Calculated properties

CrHf3N4 in R-3m, no. 166 by GGA-PBEsol -> length of lattice vector a 3.147 Å, c lattice constant 29.57 Å, calculated density 12.64 g cm⁻³, mean nearest-neighbour distance 2.179 Å
ZnSnPb2S4 in Pm, no. 6 by HSE06 hybrid DFT -> length of lattice vector a 7.019 Å, lattice parameter b 3.841 Å, c lattice constant 8.985 Å, calculated density 5.243 g cm⁻³, mean nearest-neighbour distance 2.502 Å, β (conventional cell) 108.1 degrees
HfCuGeSi in P4/nmm by r2SCAN meta-GGA -> length of lattice vector a 3.722 Å, c lattice constant 8.996 Å, calculated density 9.136 g cm⁻³, mean nearest-neighbour distance 2.545 Å
Nb7Ta2 in C2/m, no. 12, at 2 GPa by r2SCAN meta-GGA -> length of lattice vector a 13.69 Å, lattice parameter b 4.644 Å, c lattice constant 5.420 Å, calculated density 10.47 g cm⁻³, mean nearest-neighbour distance 2.820 Å
TiIrRhGa in I-4m2 by r2SCAN meta-GGA -> length of lattice vector a 4.090 Å, c lattice constant 6.777 Å, calculated density 12.09 g cm⁻³, mean nearest-neighbour distance 2.656 Å
SnTaHfSe6 in Cm, no. 8, at 1.5 GPa by r²SCAN+D3(BJ) -> length of lattice vector a 13.66 Å, lattice parameter b 3.653 Å, c lattice constant 8.827 Å, calculated density 7.388 g cm⁻³, mean nearest-neighbour distance 2.615 Å, shortest Ta–neighbor distance in the first coordination shell 2.564 Å
Ni3Cu3Ga2 in Pmmm, -3% biaxial strain in the (010) plane by r2SCAN meta-GGA -> length of lattice vector a 3.506 Å, lattice parameter b 3.804 Å, c lattice constant 6.712 Å, calculated density 9.390 g cm⁻³, mean nearest-neighbour distance 2.419 Å, shortest Cu–neighbor distance in the first coordination shell 2.421 Å
Ti3HfCN2 in P1, no. 1, [100] axis strained uniaxially by -1.6% by r2SCAN meta-GGA -> length of lattice vector a 5.786 Å, lattice parameter b 5.950 Å, c lattice constant 6.110 Å, calculated density 7.417 g cm⁻³, mean nearest-neighbour distance 2.093 Å, shortest C–neighbor distance in the first coordination shell 2.081 Å
AgNpCsS3 in Cmcm, no. 63, (001) biaxial strain, ε = +2.4% by GGA-PBEsol -> length of lattice vector a 4.149 Å, lattice parameter b 15.46 Å, c lattice constant 10.20 Å, calculated density 5.830 g cm⁻³, mean nearest-neighbour distance 2.680 Å, shortest Ag–neighbor distance in the first coordination shell 2.442 Å; vs measured: AgNpCsS3 (Cmcm): a = 4.077 Å (single crystal, 100 K, single-crystal X-ray diffraction, on the paper's own axes)
Si2CN4 in Aea2, no. 41, (010) biaxial strain, ε = -1.5% by HSE06 hybrid DFT -> length of lattice vector a 5.403 Å, lattice parameter b 13.98 Å, c lattice constant 4.785 Å, calculated density 2.283 g cm⁻³, mean nearest-neighbour distance 1.486 Å, shortest Si–neighbor distance in the first coordination shell 1.689 Å; vs measured: Si2CN4 (Aea2): a = 5.44, b = 13.58, c = 4.81 Å (powder, diffraction, on the paper's own axes)
C10H6Br2AgI4N2 in P-1 by r²SCAN+D3(BJ) -> length of lattice vector a 6.704 Å, lattice parameter b 8.747 Å, c lattice constant 8.797 Å, calculated density 3.377 g cm⁻³, mean nearest-neighbour distance 1.475 Å, shortest N–neighbor distance in the first coordination shell 1.331 Å
Al2CuAgTe4 in I-4, no. 82 by GGA-PBEsol -> length of lattice vector a 6.129 Å, c lattice constant 12.08 Å, calculated density 5.384 g cm⁻³, mean nearest-neighbour distance 2.604 Å